{"compound": "SrLi2O2", "space_group": "P-3m1, #164", "method": "mBEEF", "volume per atom [Å^3/atom]": 12.0}
{"compound": "LuAuSi", "space_group": "P-6m2", "system": "+2.25% uniaxial strain along [0001]", "expt.": "unstrained LuAuSi (P-6m2): volume 18.79 Å³/atom (diffraction)", "method": "PET-OMat-S (machine-learned potential)", "volume per atom [Å^3/atom]": 19.5}
{"compound": "C2H12Ga2N2", "space_group": "P21/c", "system": "at 2 GPa", "method": "PET-OMat-S+D3(BJ) (machine-learned potential)", "volume per atom [Å^3/atom]": 8.3}
{"compound": "SnNi6Sr2", "space_group": "C2/m, #12", "system": "-0.5% axial strain in the [100] direction", "method": "SevenNet-l3i5 (machine-learned potential)", "volume per atom [Å^3/atom]": 16.9}
{"compound": "InAl7As7P", "space_group": "Cm", "method": "PET-OMat-S (machine-learned potential)", "volume per atom [Å^3/atom]": 23.8}
{"compound": "AlCuTe2", "space_group": "R3m, #160", "method": "LAK", "volume per atom [Å^3/atom]": 29.0}
{"compound": "Zn5NiTi2", "space_group": "I4/mmm, #139", "system": "(110) in-plane biaxial strain of +1%", "method": "DFT (r2SCAN)", "volume per atom [Å^3/atom]": 14.0}
{"compound": "Cu2Mo", "space_group": "I4/mmm, #139", "method": "optB88-vdW", "volume per atom [Å^3/atom]": 13.2}
{"compound": "CO2 phase I", "system": "pressure: 6 GPa", "expt.": "CO2 (Pa-3) at ambient pressure: volume 14.82 Å³/atom (150 K, diffraction)", "method": "DFT (LDA)", "volume per atom [Å^3/atom]": 10.3}
{"compound": "AlIn4N2Sb3", "space_group": "Imm2, #44", "method": "DFT-PBEsol", "volume per atom [Å^3/atom]": 24.2}
{"compound": "Ni6Ga2Zn", "space_group": "C2/m", "method": "DFT (r2SCAN)", "volume per atom [Å^3/atom]": 11.4}
{"compound": "V5C3P2", "space_group": "R-3m, #166", "method": "DFT-PBEsol", "volume per atom [Å^3/atom]": 10.4}
{"compound": "Al3GaP2Sb2", "space_group": "Amm2, #38", "method": "r2SCAN+D3(BJ)", "volume per atom [Å^3/atom]": 24.2}
{"compound": "Au3Ge", "space_group": "Imm2, #44", "method": "DFT-PBEsol", "volume per atom [Å^3/atom]": 17.6}
{"compound": "CS2", "space_group": "Cmce, #64", "system": "pressure: 1 GPa", "method": "rVV10", "volume per atom [Å^3/atom]": 22.6}
{"compound": "Co5BeMg2B2", "space_group": "P4/mbm, #127", "method": "DFT-PBE", "volume per atom [Å^3/atom]": 10.1}
{"compound": "Ni2PdCoSi4", "space_group": "Pm, #6", "system": "(001) in-plane biaxial strain of -3%", "method": "MS-B86bl", "volume per atom [Å^3/atom]": 12.1}
{"compound": "PdPt3Se8", "space_group": "R-3", "system": "+1.6% biaxial strain in the (0001) plane", "method": "DFT (r2SCAN)", "volume per atom [Å^3/atom]": 20.1}
{"compound": "AgFeBr2I2", "space_group": "C2", "method": "DFT (r2SCAN)", "volume per atom [Å^3/atom]": 36.8}
{"compound": "SnTe", "space_group": "I4/mmm, #139", "expt.": "SnTe (Fm-3m): volume 31.45 Å³/atom (diffraction)", "method": "MS-B86bl", "volume per atom [Å^3/atom]": 33.1}
{"compound": "SiBr4", "space_group": "C2/c, #15", "expt.": "SiBr4 (P21/c): volume 33.91 Å³/atom (147 K, diffraction)", "method": "DFT (LDA)", "volume per atom [Å^3/atom]": 27.3}
{"compound": "Ti2ZrSe6", "space_group": "C2/m, #12", "system": "(001) in-plane biaxial strain of -1%", "method": "rev-vdW-DF2", "volume per atom [Å^3/atom]": 23.4}
{"compound": "ZnV2CrN", "space_group": "P4/mmm, #123", "method": "AM05", "volume per atom [Å^3/atom]": 11.4}
{"compound": "Ni5Co", "space_group": "P-62m, #189", "method": "MEAM (force field)", "volume per atom [Å^3/atom]": 11.0}
{"compound": "Al4CuCoO8", "space_group": "F-43m, #216", "method": "r2SCAN+rVV10", "volume per atom [Å^3/atom]": 9.4}
{"compound": "Nb2CoLaO7Br", "space_group": "P4/mmm, #123", "method": "DFT-PBEsol", "volume per atom [Å^3/atom]": 14.6}
{"compound": "rock-salt SnSe", "space_group": "Fm-3m, #225", "system": "pressure: 2 GPa", "expt.": "SnSe (Fm-3m) at ambient pressure: volume 27.27 Å³/atom (diffraction)", "method": "PET-OMAD-S (machine-learned potential)", "volume per atom [Å^3/atom]": 25.4}
{"compound": "PdPt7", "space_group": "Fm-3m, #225", "system": "pressure: 3 GPa", "method": "PET-OMat-S (machine-learned potential)", "volume per atom [Å^3/atom]": 15.4}
{"compound": "Fe7Ni2", "space_group": "P-3m1", "method": "SOGGA11", "volume per atom [Å^3/atom]": 12.4}
{"compound": "Ru2VO6", "space_group": "P42/mnm", "method": "DFT (r2SCAN)", "volume per atom [Å^3/atom]": 10.1}
{"compound": "ZnPt2Sc", "space_group": "P4/mmm, #123", "method": "rMS-RPBEl", "volume per atom [Å^3/atom]": 15.9}
{"compound": "SrCu2SiS4", "space_group": "P-42c", "system": "at 1.5 GPa", "method": "DFT-PBEsol", "volume per atom [Å^3/atom]": 20.2}